Calculated properties

compound & space group & case & expt. & theory & remark & result \\
\hline
Sr$_{2}$NiO$_{2}$Cl$_{2}$ & #139 & opposite spins on successive (110) layers & - & DFT (r2SCAN) & - & net magnetic moment μ 0.00 Bohr magnetons per atom \\
Fe2BiSbO8 & Immm & - & - & MACE-MPA-0 (machine-learned potential) & - & average volume per atom 12.1 Å3/atom \\
Ga$_{4}$Al$_{2}$PSb$_{5}$ & #156 & - & - & vdW-DF2 & - & E$_{f}$ -0.24 eV atom⁻¹ \\
Ag$_{2}$MnSO$_{6}$ & #146 & - & - & SevenNet-0+D3(BJ) (machine-learned potential) & - & bulk elastic modulus 114 GPa \\
Sc5PtAg4 & P4/mmm & - & - & DFT (PBEsol) & - & G$_{Hill}$ 39.23 GPa; Young's modulus (Voigt–Reuss–Hill average) 104.2 GPa; C11 141.0 GPa; C12 81.66 GPa; C13 82.49 GPa; C33 132.3 GPa \\
Y$_{2}$LuZn$_{6}$Al$_{6}$ & #69 & - & - & DFT (r2SCAN) & - & average volume per atom 17.9 Å3/atom \\
K2SnHfSe4 & Imma & - & - & rSCAN & doubtful & average electron effective mass 0.57 m_0 \\
ZrIr$_{2}$Au & #123 & -1% [001] uniaxial strain & - & PET-OMAD-S (machine-learned potential) & - & average volume per atom 15.8 Å3/atom \\
C$_{6}$Cl$_{8}$O$_{4}$ & #2 & - & - & r2SCAN+D3(BJ) & - & average volume per atom 18.9 Å3/atom \\
HfTaV$_{2}$C$_{4}$ & #12 & under uniaxial strain of +4.5% in the [100] direction, other dimensions fixed & - & DFT (r2SCAN) & doubtful: the average over energy may be far from the value at the Fermi level itself, and can even change the other way & density of states within about 0.2 eV of the Fermi energy 0.414 states/eV per atom \\
ordered GeSe$_{0.5}$S$_{1.5}$ & #26 & - & - & DFT (r2SCAN) & doubtful & RI at 589 nm 3.941 \\
CmSi$_{2}$ & #141 & - & - & DFT (PBEsol) & - & density of states within about 0.2 eV of the Fermi energy 0.667 states/eV per atom; spin polarization near E$_{F}$ -40.19 %; highest spin moment of any atom 6.372 Bohr magnetons \\
HgCd$_{4}$S$_{2}$Te$_{3}$ & #160 & - & - & Stillinger-Weber (force field) & - & G$_{Hill}$ 23.01 GPa; Young's modulus (Voigt–Reuss–Hill average) 59.44 GPa; C11 77.99 GPa; C12 31.37 GPa; C13 30.55 GPa; C33 88.05 GPa \\
ordered Ge$_{0.9}$Si$_{0.1}$ & #82 & - & - & GFN1-xTB (tight binding) & - & lowest zone-center optical phonon frequency (negative if imaginary) 78.49 cm⁻¹ \\
PbGeSi$_{4}$N$_{8}$ & #82 & - & - & DFT (PBEsol) & - & hole conductivity effective mass (directional harmonic mean) 1.425 m_0 \\
LaTlSeTe & #160 & - & - & hybrid DFT (HSE06) & - & calculated band gap E$_{g}$ 1.89 eV \\
Li$_{2}$NbF$_{6}$ & #162 & - & volume = 10.95 Å³/atom (diffraction) & DFT (PBEsol) & - & average volume per atom 10.8 Å3/atom \\
MgTiPt$_{4}$Ga$_{2}$ & #38 & - & - & DFT (r2SCAN) & - & average volume per atom 15.4 Å3/atom \\
Nb$_{2}$MoCo & #123 & - & - & MACE-MPA-0 (machine-learned potential) & - & E$_{f}$ -0.07 eV atom⁻¹ \\
ordered ZnSe$_{0.5}$Te$_{0.5}$ & #156 & - & - & PET-OMAD-S (machine-learned potential) & - & C44 20.86 GPa; Poisson's ratio from the Hill-averaged bulk and shear moduli 0.302; polycrystalline longitudinal elastic wave velocity v$_{l}$ 3.980 km/s; v$_{t}$ (polycrystal) 2.121 km/s; Debye characteristic temperature from elastic data 240.7 K \\
CaLaY$_{2}$Te$_{4}$ & #10 & -0.8% [001] uniaxial strain & - & DFT (r2SCAN) & - & average volume per atom 31.1 Å3/atom \\
Nb$_{2}$In & #139 & - & - & DFT (PBEsol) & - & density of states within about 0.2 eV of the Fermi energy 0.889 states/eV per atom; ⟨v$_{F}$⟩ 3.302 10⁵ m/s; G$_{Hill}$ 67.03 GPa; Young's modulus (Voigt–Reuss–Hill average) 174.2 GPa; C11 213.3 GPa; C12 146.5 GPa \\
SnO2 & I4/m & +3.38% shear strain between [100] and [001] & - & MACE-MPA-0 (machine-learned potential) & - & E(ε) − E(0) 2.790 meV/atom; shear stress τ 1.695 GPa \\
CdSc$_{2}$SnO$_{6}$ & #146 & +1% [0001] uniaxial strain & - & hybrid DFT (HSE06) & - & strong-absorption onset (α = 10 μm⁻¹) 5.277 eV; reflectance R at λ = 589 nm 11.21 %; RI at 589 nm 2.007; optical extinction coefficient at a wavelength of 589 nm 0.000; RI at 193 nm 2.633; optical extinction coefficient at a wavelength of 193 nm 0.536 \\
LiBa$_{2}$CuAs$_{2}$ & #187 & - & - & hybrid DFT (HSE06) & - & average volume per atom 26.1 Å3/atom \\
PbZn$_{5}$S$_{4}$Se$_{2}$ & #156 & - & - & DFT (PBEsol) & - & average volume per atom 22.0 Å3/atom \\
B20 NiSi & P213 & +3% shear strain between [001] and [110] & - & OFR2 & - & density of states within about 0.2 eV of the Fermi energy 0.329 states/eV per atom \\
NaHg & #63 & 2 GPa & - & DFT (r2SCAN) & - & calculated band gap E$_{g}$ 0.00 eV \\
CrCo3 & Pmmm & - & - & MEAM (force field) & - & bulk elastic modulus 200 GPa \\
Pt$_{4}$SSe$_{6}$Te & #156 & - & - & rVV10 & - & E$_{f}$ -0.35 eV atom⁻¹ \\
Zr2NbSi2 & P4/mbm & -3.6% uniaxial strain along [110], other dimensions held & - & DFT (r2SCAN) & - & density of states within about 0.2 eV of the Fermi energy 0.378 states/eV per atom; E(ε) − E(0) 24.70 meV/atom; applied uniaxial stress (σ > 0 for tension) -12.63 GPa \\
Cu$_{2}$InGaS$_{4}$ & #121 & 6 GPa & - & hybrid DFT (HSE06) & - & calculated band gap E$_{g}$ 1.74 eV \\